Computed values

formula, space group, system, functional, result, experimental value
RhSn4, "P3_121, #152", at 1.5 GPa, r2SCAN, relative change in volume ΔV/V0 -1.768 %, -
Ta2Nb2SiC2, "R3m, #160", "+2.4% biaxial strain in the (0001) plane, other dimensions held", PET-OMat-S (machine-learned potential), E_strained − E_unstrained 20.50 meV/atom; average in-plane stress (tensile positive) 9.185 GPa, -
U3O8, P-31m, -, r2SCAN, average volume per atom 13.6 Å³ per atom, volume 15.12 Å³/atom (diffraction)
Al5N4As, "R-3m, #166", -, LDA, N(E) within ~0.2 eV of EF 0.098 states/eV per atom, -
MgCd3Zn2Se6, "Cm, #8", "-1.5% biaxial strain in the (001) plane, other dimensions held", HSE06, theoretical direct band gap 2.045 eV, -
Cs3K2AuBi2, "R-3m, #166", -, r2SCAN, average volume per atom 43.3 Å³ per atom, -
Al2W2O7, C2/m, -, AM05+U, N(E) within ~0.4 eV of EF 0.273 states/eV per atom, -
CHN, "I4mm, #107", at 4 GPa, HSE06+BSE, lowest direct exciton binding energy 2.705 eV; spectral position of the lowest-energy bright exciton 6.238 eV; refractive index at λ = 589 nm from the Bethe–Salpeter equation 1.737, -